First-principles data

| formula | symmetry | system | experimental value | theory | remark | formation energy [eV/atom] |
|---|---|---|---|---|---|---|
| InAl₂As₂Sb | Imm2, #44 | - | - | LDA | doubtful: it includes the strain energy of another functional's geometry | -0.30 |
| GeBiTe2 | P2/m | - | - | PET-MAD-S 1.6 (machine-learned potential) | - | -0.02 |
| Cr₃Fe₂ | C2/m, #12 | - | - | PET-OMat-S (machine-learned potential) | - | 0.10 |
| Cd₈SeSTe₆ | Cm, #8 | - | - | PET-OMAD-S (machine-learned potential) | - | -0.42 |
| CdBiS₂Cl | Pnma, #62 | - | - | LDA | doubtful: it includes the strain energy of another functional's geometry | -0.77 |
| A15 Nb₃Au | - | - | - | LDA | - | -0.13 |
| 3R-molybdenum disulphide | R3m, #160 | ultrathin sheet, 1 layer | - | LDA | doubtful: it includes the strain energy of another functional's geometry | -1.06 |
| TaNbP2 | Imm2 | - | - | PBE | doubtful: it includes the strain energy of another functional's geometry | -0.98 |
| Hf2ReS3Se3 | - | sheet | - | SCAN | doubtful: it includes the strain energy of another functional's geometry | -1.01 |
| orthorhombic bismuth trifluoride | - | - | formation enthalpy = -899.6 kJ/mol (solution calorimetry) | PET-MAD-S 1.6 (machine-learned potential) | doubtful: it relaxed to a cell whose proportions differ from the given one's by over 8% | -2.64 |
| Ag₂NiSn | Pmn2₁, #31 | - | - | SevenNet-l3i5 (machine-learned potential) | - | 0.01 |
| SnSi₄C₅ | P3m1, #156 | - | - | PBE | - | 0.06 |
| Pb₃ZrTi₂O₉ | Pm, #6 | - | - | MACE-MPA-0+D3(BJ) (machine-learned potential) | - | -2.55 |
| NbWTe4 | Cm | - | - | PET-MAD-S 1.6 (machine-learned potential) | doubtful: it includes the strain energy of another functional's geometry | -0.32 |
| TiIrSi | Pnma, #62 | - | - | LDA | doubtful: it includes the strain energy of another functional's geometry | -1.06 |
| PtPBr | P3m1 | sheet, 1 layer | - | PET-OMat-S (machine-learned potential) | doubtful: it includes the strain energy of another functional's geometry | -0.32 |
| Y₂Sc₃In₃N₈ | Pmm2, #25 | - | - | PBEsol | doubtful: it includes the strain energy of another functional's geometry | -1.14 |
| Si₂SeS₃ | C2, #5 | - | - | r2SCAN | doubtful: it includes the strain energy of another functional's geometry | -0.68 |
| Sc6GaTe2 | P-62m | - | - | PBE | doubtful: it includes the strain energy of another functional's geometry | -0.72 |
| CdHgSSe | P3m1 | - | - | LDA | doubtful: it includes the strain energy of another functional's geometry | -0.40 |
| ScAlN₂ | Pna2₁, #33 | - | - | r2SCAN+rVV10 | - | -1.79 |
| MnNiCl2I2 | Cm | sheet, 1 layer | - | PET-OMat-S (machine-learned potential) | doubtful: it includes the strain energy of another functional's geometry | -0.69 |
| AlIn₃P₄ | P4̄3m, #215 | - | - | PET-OMat-S (machine-learned potential) | - | -0.32 |
| BaSrZrTiO₆ | F4̄3m, #216 | - | - | PW91 | doubtful: it includes the strain energy of another functional's geometry | -3.22 |
| tungsten(VI) oxide | R3̄c, #167 | - | WO3 (P21/c): formation enthalpy = -200 kcal/mol | PBE | - | -2.14 |
| Al₃GaAs₄ | P4̄3m, #215 | - | - | r2SCAN | - | -0.59 |
| Al₅P₂As₃ | Cm, #8 | - | - | revPBE+D3(BJ) | doubtful: it includes the strain energy of another functional's geometry | -0.42 |
| Ni₃AgCu₂Sn₂ | Cmmm, #65 | - | - | r2SCAN | - | 0.01 |
| GeSi₃C₃Sn | Pm, #6 | - | - | AM05 | doubtful: it includes the strain energy of another functional's geometry | 0.26 |
| ZrTiV2Si8 | C222 | - | - | r2SCAN | - | -0.42 |
| TaVN2 | P-6 | - | - | r2SCAN | doubtful: it includes the strain energy of another functional's geometry | -1.29 |
| Fe₃Co₄ | I4mm, #107 | - | - | MACE-MPA-0 (machine-learned potential) | - | 0.00 |